DFT results

CsZn4AsP2 in P4/mmm, No. 123 was studied in HSE06, where its calculated energy band gap equals 0.94 eV.
Cs2K3AgAs2 in P6_3/mmc, No. 194 was studied in r2SCAN+rVV10, where its total magnetic moment per atom equals 0.00 Bohr magnetons per atom.
Within DD-r2SCANH with spin-orbit coupling, Bi2S3 (bismuth sulfide) in Pnma, No. 62 is found to have a calculated energy band gap of 1.18 eV. Experiment gives it a band gap of 1.3 eV (orthorhombic).
Within r2SCAN+rVV10, AgAuS in C2/m, No. 12 is found to have a ΔHf of -0.07 eV per atom.
Within optB86b-vdW, Ca3PdBr4 in P-3m1, No. 164 is found to have a volume per atom of 30.1 Å^3/atom.
Within r²SCAN, Li2ZrV2O5 in P-1, No. 2 is found to have a ΔHf of -2.69 eV per atom.
Within r2SCAN+rVV10, RbBe2F5 in R3, No. 146 is found to have a volume per atom of 14.2 Å^3/atom. When RbBe2F5 (P1) is measured, the volume is 14.31 Å³/atom (diffraction).
Within r2SCAN+D4, SOF2 in Pnma is found to have a ΔHf of -1.63 eV per atom.
Within r²SCAN, Pb2CuGe2O7 in C2/c, No. 15 (remark: the magnetic order is undecided) is found to have a total magnetic moment per atom of 0.08 Bohr magnetons per atom.
LaCO in C2/m was studied in vdW-DF3-opt2, where its crystallographic density Dx equals 5.43 g/cm^3 and its formation energy ΔEcp relative to the most competing phases equals 54 meV atom⁻¹.
Within r²SCAN, PbCu2O4 in I4_1/a, No. 88 is found to have a crystallographic density Dx of 8.65 g/cm^3.
kalsilite (KAlSiO4) in P63 was studied in r2SCAN0, where its volume per atom equals 14.2 Å^3/atom. Measurements on it find a volume of 14.35 Å³/atom (diffraction).
Be3CH2 in P-62m, No. 189 was studied in r²SCAN, where its ΔHf equals 0.06 eV per atom.
Within r²SCAN, TaW3C in P4/nmm, No. 129 is found to have a total magnetic moment per atom of 0.00 Bohr magnetons per atom.
Na2Ir(OH)6 in P-1, No. 2 was studied in r2SCAN+rVV10, where its highest magnetic moment on any atom equals 0.50 Bohr magnetons, its net magnetization equals 0.00 T and its magnetic energy difference ΔE = E_other − EFM (lowest-energy other order) equals -1 meV per magnetic atom.
Within r²SCAN, ZrMn2Co2P2 in Pnnm is found to have a volume per atom of 12.8 Å^3/atom.